First-principles data

Within r2SCAN+D3(BJ), the (112̄0) surface of rhombohedral Ga₂GeTe (R3m, rhombohedral) (6.2 Å thick) (remark: doubtful: the gap is so narrow that the bands may be crossed or inverted) is found to have a calculated Eg^dir of 0.278 eV.
A (0001) film of Ag (about 14 Å thick, with Fe for the outermost Ag) was studied in LDA (remark: doubtful), where its largest single-site spin moment (m_max) equals 3.023 Bohr magnetons.
LuOs3B2 (P6/mmm) was studied in r²SCAN, where its unit-cell edge length a equals 5.490 Å and its c-axis lattice parameter equals 3.012 Å. In experiments on it, a = 5.461, c = 3.07 Å (polycrystal, powder XRD).
Within GGA-PBEsol, the neutral Oᵢ defect in rock-salt MgSe (supercell of 32 atoms) is found to have a max. displacement of host atoms of 0.752 Å.
The (100) surface of orthorhombic HfGeO₄ (Cmmm, orthorhombic) (12.9 Å thick) was studied in HSE06@PBE, where its calculated Eg^dir equals 2.918 eV.
tetragonal CsErS₄ (P4/nbm, tetragonal) was studied in MACE-MPA-0 (machine-learned potential) (remark: not the ground state), where its K0 equals 42 GPa.
Within LDA, the (110) surface of tetragonal ordered Sn₀.₅Si₀.₅O₂ (I4₁/amd, tetragonal) (4.6 Å thick) is found to have an electron affinity χ of 6.7 eV.
The (100) surface of orthorhombic PtNiGeSi (Pmn2₁, orthorhombic) (3.6 Å thick) was studied in SevenNet-l3i5 (machine-learned potential), where its surface energy per unit area equals 0.9 J/m².
Within PBE+D3, the C_N defect (site 4 of 4) in α-Si₃N₄ (P31c, trigonal) (1-in-16 replacement) is found to have a net spin magnetisation per cell of 1 Bohr magnetons and a largest single-site spin moment (m_max) of 0.390 Bohr magnetons.
hexagonal Ti₃C₂Si (P6₃/mmc, hexagonal) was studied in GGA-PBEsol, where its DOS within ~0.4 eV of EF equals 0.297 states/eV per atom.
Within GFN1-xTB (tight binding), monoclinic Al₁₂P₉Sb₂As (Cm, monoclinic) is found to have a mixing energy relative to Al₄P₃As and Al₄P₃Sb in the R3m structure of -5.427 meV per atom.
The (10-10) surface of Pb6SeTe5 (P-3m1) (7.8 Å film) was studied in MACE-MPA-0 (machine-learned potential), where its surface energy per unit area equals 0.3 J/m².
Within HSE06+D3(BJ), the (110) surface of zinc-blende SnC (F-43m) (8.9 Å film, hydrogen-capped) is found to have an electron affinity χ of 2.4 eV.
A neutral Ge vacancy in β-Ge3N4 (P63/m) (28-atom cell, Ge-rich) was studied in GGA-PBEsol, where its formation enthalpy equals 9.4 eV.
A (100) slab of KMgBi (with a thickness of about 7 Å, orientation given in the ordered crystal's own axes) was studied in GGA-PBEsol, where its ionization potential equals 3.7 eV.
Within GGA-PBE, the (112̄0) surface of trigonal GaAl₂Sb₃ (P3m1, trigonal) (8.8 Å thick) is found to have an ionization potential of 4.8 eV.
The Pd_Pt defect in tetragonal PtNiAl₂ (I4/mmm, tetragonal) (1-in-8 replacement) was studied in MACE-MPA-0 (machine-learned potential), where its substitutional energy equals 0.4 eV.
Within PBE0, the P_S defect (site 5 of 5) in monoclinic ordered SnS₁.₇₅Se₀.₂₅ (Pm, monoclinic) (dopant: P, 7.14%) is found to have a calculated widest band gap in the vicinity of the Fermi level of 1.019 eV and a calculated E_LUMO − E_HOMO of 0.000 eV.
The (110) surface of B2 MgY (10.8 Å thick) was studied in LDA, where its DOS within ~0.2 eV of EF equals 1.193 states/eV per atom.
Within r²SCAN, tetragonal ordered CuGaSe₁.₅S₀.₅ (I4/mmm, tetragonal) is found to have a DOS within ~0.4 eV of EF of 0.381 states/eV per atom.
The (110) surface of ordered chalcopyrite ZnSnP₂ (7.9 Å thick) was studied in GGA-PBEsol, where its avg. NN distance rNN equals 2.376 Å, its vertical distance between the film's topmost and bottommost nuclei equals 6.454 Å and its smallest interatomic separation equals 2.310 Å.
rhombohedral ordered In₀.₅Al₀.₅As (R3m, rhombohedral) was studied in LAK, where its calculated widest band gap in the vicinity of the Fermi level equals 1.440 eV and its calculated E_LUMO − E_HOMO equals 1.440 eV.
The In_Sn defect (site 3 of 3) in trigonal TiSn₃S₇Se (P3m1, trigonal) (1-in-9 replacement) was studied in PBE+D3(BJ), where its unit-cell edge length a equals 3.627 Å, its c-axis lattice parameter equals 22.78 Å, its mean distance between the dopant and its 6 nearest neighbours equals 2.608 Å and its change in cell volume per atom equals -1.788 %.
Within PET-MAD-S 1.6 (machine-learned potential), the (112̄0) surface of rhombohedral ordered Cd₀.₇₅Hg₀.₂₅Se₀.₂₅Te₀.₇₅ (R3m, rhombohedral) (4.5 Å thick) is found to have a surface energy per unit area of 0.2 J/m².